With r²SCAN+SOC, we obtain for the (10-10) surface of Hf2ZnC [P63/mmc] (14.0 Å film) a computed band gap of 0.00 eV. Calculations on P substituting for N in Ca3WN3 [P63/m] (1 in 12) with PBEsol yield an electronic density of states near the Fermi level (within about 0.4 eV) of 0.457 states/eV per atom. Calculations on TaMoRuRh5 intermetallic [No. 38] with r2SCAN yield an electronic density of states near the Fermi level (within about 0.4 eV) of 0.623 states/eV per atom. Calculations on Sn substituting for Fe in Rb2LiFeF6 [Fm-3m] (1 in 4) with SCAN+rVV10 (remark: doubtful: it includes the strain energy of another functional's geometry) yield a substitutional energy of 0.66 eV. Experimentally, MgLa2Cu2 (P4/mbm) has a volume of 24.86 Å³/atom (diffraction). Calculations on MgLa2Cu2 intermetallic [No. 127] with r2SCAN yield a cell volume per atom of 24.6 Å^3/atom. Calculations on the point defect V_Sc^{0} in scandium arsenide (ScAs) [No. 194] (32 atoms/cell) with r2SCAN yield an electronic density of states near the Fermi level (within about 0.4 eV) of 0.268 states/eV per atom. Calculations on the point defect Au_Ag in LaRhAgGa2 intermetallic [No. 67] (1 of 6 replaced) with r2SCAN yield an electronic density of states near the Fermi level (within about 0.4 eV) of 0.496 states/eV per atom. With r2SCAN, we obtain for cesium gold iodide (Cs3Au2I) [No. 123] an a of 4.413 angstrom and a unit cell dimension c of 13.14 angstrom. Calculations on the point defect V_O^{0} (site 3 of 3) in ScGeNbO6 [No. 102] (36 atoms/cell) with r2SCAN yield a mean radial displacement of the defect's first coordination shell (positive outward) of -0.135 angstrom and a maximum host-atom displacement of 0.697 angstrom. Calculations on the point defect As_Ga^{0} (next to 2 As and 2 Sb) in Ga2Al6As5Sb3 [No. 8] (32 atoms/cell) with LDA yield a net spin magnetization integrated over the cell of 0.000 Bohr magnetons and a max. atomic spin moment m_s of 0.000 Bohr magnetons. With LDA, we obtain for Ge2Si [No. 4] (remark: doubtful: it includes the strain energy of another functional's geometry) a ΔE_f of 0.14 eV/atom. Calculations on the point defect Cl_O (1-fold site) in SeO2 [No. 19] (1 of 16 replaced) with PBEsol+D3(BJ) yield a computed electronic gap between occupied and empty levels of 0.691 eV. With HSE06, we obtain for the (010) surface of Zr3Ti2TaN6 [C2/m] (14.0 Å film) a WF of 2.67 eV. Calculations on the point defect As_Se in Mo2SeTe3 [No. 10] (1 of 4 replaced) with LDA (remark: doubtful: it includes the strain energy of another functional's geometry) yield a substitutional energy of 1.28 eV. With PBEsol, we obtain for a neutral Ir vacancy (next to 12 Ir) in Ir7Zn [Fm-3m] (32-atom cell, Zn-rich) (remark: doubtful) an energy of formation of 2.96 eV. With r²SCAN+D4, we obtain for a (100)-oriented surface of barium lanthanum oxide (Ba3LaO4) [No. 139] (13.4 Å thick) a WF of 2.50 eV. With PBEsol, we obtain for the (11-20) surface of SrCaSi4 [P-3m1] (7.8 Å film) a surface energy σ of 0.80 J m⁻². With r²SCAN+rVV10, we obtain for the point defect Ru_Si in orthorhombic SiS2 (1 of 16 replaced) an a of 5.522 angstrom, a length of lattice vector b of 9.533 angstrom, a unit cell dimension c of 5.574 angstrom, a ⟨d_NN⟩ (dopant site, 4-fold coordination) of 2.235 angstrom and an atomic volume change ΔΩ/Ω_0 of 0.577 %. With r²SCAN+SOC, we obtain for PdRhRu12 [P2/m] an electronic density of states near the Fermi level (within about 0.4 eV) of 1.061 states/eV per atom. With HSE06, we obtain for a (100)-oriented surface of Co3Pt3Ni2 intermetallic [No. 71] (3.6 Å thick) a WF of 4.79 eV. With PET-OMat-S (machine-learned potential), we obtain for HfIrSn intermetallic [No. 216] a polycrystalline P-wave velocity of 3.590 km/s, a transverse sound velocity v_t of the polycrystalline aggregate of 1.234 km/s and a θ_D from elastic constants of 150.2 K. Calculations on Sc6Ge2PTe3 (010) [No. 12] (17.7 Å thick) with PBEsol yield a surface energy σ of 1.29 J m⁻². With LDA, we obtain for strontium calcium palladium antimonide (Sr2CaPd3Sb4) [No. 115] an electronic density of states near the Fermi level (within about 0.4 eV) of 0.434 states/eV per atom. Calculations on Ba4SSe3 (11-20) [No. 166] (6.9 Å thick) with HISS yield an IP of 4.23 eV.